Computed values

formula	symmetry	system	theory	atomic volume [A^3/atom]	measured
GeSn₂	P3m1	-	GFN1-xTB (tight binding)	30	-
LiAgAlGaS4	I-4	-	vdW-DF2	22	-
L10 CoPt	P4/mmm	-2% [001] uniaxial strain	SevenNet-l3i5 (machine-learned potential)	14	unstrained CoPt (P4/mmm): volume 13.34 Å³/atom (diffraction)
Cd₂Hg₂ZnS₅	R3m	-	PET-MAD-S 1.6 (machine-learned potential)	24	-
Zr₄NiCu	Cmmm	-	GGA-PBEsol	18	-
Nb₄C₂SeSTe₂	Cm	-	r2SCAN+D3(BJ)	18	-
NaTaN₂	I4̄2d	-	PET-MAD-S 1.6+D3(BJ) (machine-learned potential)	15	-
Pt₅Ag₃	Cmmm	-	PET-OMat-S (machine-learned potential)	16	-